DFT results

Experimentally, BrRb (Fm-3m) has a highest zone-centre phonon of 88 cm⁻¹ (film, far-infrared transmission). According to r²SCAN, NaCl-type BrRb (remark: without LO-TO splitting) has a highest-frequency Γ mode without LO–TO splitting of 88 1/cm.
According to PET-OMat-S (machine-learned potential), BIn4Sb5 (space group R3m, #160) (remark: without LO-TO splitting) has a highest-frequency Γ mode without LO–TO splitting of 501 1/cm.
Experimentally, unstrained O2Ti (anatase, I41/amd) has a smallest direct gap of 3.98 eV (experiment quoted from earlier work). According to GGA-PBE, baddeleyite-type O2Ti ((100) in-plane biaxial strain of +1%) has a calculated smallest direct gap of 2.266 eV.
According to GGA-PBEsol, MoOsTa2 (space group Fm-3m, #225) has a V/N of 16.0 Å³/atom.
At the PBE+D3(BJ) level, Janus SSeSn (remark: without LO-TO splitting) shows a highest-frequency Γ mode without LO–TO splitting of 307 1/cm.
At the optB88-vdW level, BaO (space group P4/nmm) (on the lattice of PbO) shows a C44 of 17.54 GPa.
At the GGA-PBE level, CSn (space group R-3m, #166) shows a wavenumber of the lowest-lying optical phonon at the Brillouin zone centre (negative if imaginary) of 76.17 1/cm.
At the GGA-PBEsol level, GaKSe2 (space group I-42d, #122) shows a directional harmonic mean hole mass ⟨1/mh*⟩⁻¹ of 0.524 mₑ, a C11 of 63.28 GPa, a C12 of 23.36 GPa, a C13 of 18.70 GPa and a C33 of 22.26 GPa.
According to GGA-PBEsol, H6Na2Pt (space group Fm-3m, #225) (biaxially strained by +3% in the (001) plane, cell otherwise fixed) has a static dielectric constant of 7.9.
At the HSE level, HfS4Sn (space group Imma, #74) shows a calculated VBM–CBM gap of 1.21 eV.
According to PW91, S6SnTa3 (space group P6_3/mcm, #193) has a DOS near EF (about ±0.4 eV) of 0.268 states/eV per atom.
According to GW (G₀W₀@PBE), K2TaNbO6 (space group P4mm) (-2% biaxial strain in the (001) plane) has a calculated smallest direct gap of 3.944 eV.
At the PBE+D3(BJ) level, AuAlBr4 (space group R-3m) shows a heat of formation of -0.50 eV per atom.
At the GGA-PBEsol level, O4PbSi (space group I4_1md, #109) shows a calculated smallest direct gap of 0.407 eV.
At the r2SCAN+rVV10 level, MoS4W (space group R3m, #160) ((0001) in-plane biaxial strain of +2.4%) shows a directional harmonic mean hole mass ⟨1/mh*⟩⁻¹ of 0.535 mₑ.
According to LDA, NiCu3 (space group I4/mmm) has a DOS near EF (about ±0.2 eV) of 0.445 states/eV per atom and an average Fermi velocity of 5.675 10⁵ m/s.